First-principles data

[r²SCAN] Ca2Pt9B5 (space group #156): computed band gap = 0.0 eV
[HSE06] Sm2O2Se (space group #164) (remark: 4f levels left out): computed band gap = 3.1 eV
[HSE06] NaAsTeO6 (space group P312): computed band gap = 4.8 eV
[GW (G0W0@HSE06)] wurtzite MgSe (space group #186): computed band gap = 4.8 eV [lab value: MgSe (zincblende, F-43m): band gap 4.0 eV]
[HSE06] Hf2SnSe5 (space group #59): computed band gap = 1.7 eV
[r²SCAN] SnRuF8 (space group #123): computed band gap = 0.0 eV
[HSE06] NaReO4 (space group #82): computed band gap = 6.0 eV
[r²SCAN] TiFe3Co8Al4 (space group #221): computed band gap = 0.0 eV
[r2SCAN+rVV10] CaCo2O4 (space group #6): computed band gap = 1.7 eV
[r²SCAN] KHgVO4 (space group #63): computed band gap = 2.9 eV
[HSE06] Cu2ZnGeSe4 (space group P-42c): computed band gap = 1.0 eV [lab value: Cu2ZnGeSe4 (phase not stated): band gap 1.6 eV (direct)]
[HSE06] Cs3LiSi5 (space group #99): computed band gap = 1.4 eV
[r2SCAN+U] CoVReO7 (space group #36): computed band gap = 2.0 eV
[PBE] SrPd2Ge2 (space group #139): computed band gap = 0.0 eV [lab value: band gap 0 eV (a metal, no gap)]
[HSE06] NaSr2LaSe4 (space group #65): computed band gap = 3.0 eV
[r²SCAN] MnAlC2 (space group #194), no spin: computed band gap = 0.0 eV
[PBE] Li6Y3Si5 (space group Immm): computed band gap = 0.0 eV
[HSE06] TiGeTeSe2 (space group #62): computed band gap = 0.3 eV
[r2SCANh] post-perovskite CaRhO3: computed band gap = 1.0 eV
[r2SCAN+rVV10] Tl2CaTe2 (space group R-3m): computed band gap = 0.9 eV
[GW (G0W0@r2SCAN)] ZnIn2Se4 (space group I-4), start: r²SCAN: computed band gap = 2.2 eV [lab value: band gap 1.82 eV (defect chalcopyrite, 298 K)]
[PBE] NiFeS4 (space group #14): computed band gap = 0.0 eV
[r²SCAN] BeSiO3 (space group #9): computed band gap = 6.1 eV
[r²SCAN] CoNi5Ir (space group #63): computed band gap = 0.0 eV